We ran GGA-PBEsol on ordered In$_{0.5}$Al$_{0.5}$P in P3m1, no. 156 (+1.6% equibiaxial strain in (0001)) and found that its theoretical smallest direct gap is 1.419 eV. Measurements on In0.5Al0.5P (alloy, F-43m) find a smallest direct gap of 2.69 eV (film, 5 K).